Simulation summary

| Formula | Space group | Theory | κ_lat at room temperature from Slack's equation [W/(m K)] | experiment |
|---|---|---|---|---|
| monoclinic Na5GaGe2 | No. 11 | Slack's formula on r²SCAN's elastic constants | 1.14 | - |
| tetragonal ZnBeTe2 | No. 122 | Slack's formula on r²SCAN+rVV10's elastic constants | 5.7 | - |
| tetragonal Sr4Ti3O10 | No. 139 | Slack's formula on r²SCAN's elastic constants | 16.2 | - |
| rhombohedral YCr(BO3)2 | No. 148 | Slack's formula on r²SCAN+U's elastic constants | 10.16 | - |
| beta-Al2TiO5 | Cmcm | Slack's formula on r²SCAN's elastic constants | 15.8 | thermal conductivity 2 W/(m K) |
| monoclinic YScO2(O2) | No. 8 | Slack's formula on r²SCAN's elastic constants | 13.4 | - |
| zinc-blende beryllium telluride | - | Slack's formula on r²SCAN+rVV10's elastic constants | 28.16 | - |
| rhombohedral Ba3Lu4O9 | No. 146 | Slack's formula on r²SCAN's elastic constants | 4.65 | - |
| tetragonal MgZn4Te5 | No. 82 | Slack's formula on r²SCAN's elastic constants | 2.15 | - |
| orthorhombic copper antimony disulfide | No. 62 | Slack's formula on r²SCAN+D3's elastic constants | 3.1 | thermal conductivity 1.5 W/(m K) (300 K) |
| triclinic copper metavanadate | No. 2 | Slack's formula on r²SCAN+U's elastic constants | 4.17 | - |
| karrooite (magnesium dititanate) | No. 63 | Slack's formula on r²SCAN's elastic constants | 9.2 | - |
| rock-salt SrO | Fm-3m | Slack's formula on r²SCAN's elastic constants | 37.9 | thermal conductivity 12 W/(m K) (300 K) |
| trigonal MgZnSeS | No. 156 | Slack's formula on r²SCAN's elastic constants | 3.8 | - |
| tetragonal Ga2SnTe | No. 122 | Slack's formula on r²SCAN's elastic constants | 4.6 | - |
| orthorhombic ZnBeO2 | No. 33 | Slack's formula on r²SCAN's elastic constants | 9.3 | - |
| orthorhombic calcium scandate | No. 62 | Slack's formula on r²SCAN's elastic constants | 10.7 | - |
| cubic Mg3ZnO4 | No. 221 | Slack's formula on r²SCAN's elastic constants | 39.6 | - |
| trigonal Sc2TeS2 | No. 164 | Slack's formula on r²SCAN+D3's elastic constants | 2.8 | - |
| spinel HgAl2S4 | - | Slack's formula on r²SCAN+rVV10's elastic constants | 2.39 | - |
| Ba3Al3NbSi2O14 | P321 | Slack's formula on r²SCAN's elastic constants | 4.6 | - |
| monoclinic Al2Si2O7 | No. 14 | Slack's formula on r²SCAN's elastic constants | 12.8 | - |
| titania-II | - | Slack's formula on r²SCAN's elastic constants | 11.2 | TiO2 (rutile, P42/mnm): thermal conductivity 6.69 W/(m K) |
| double perovskite LiLa2MoO6 | - | Slack's formula on r²SCAN+U's elastic constants | 3.77 | - |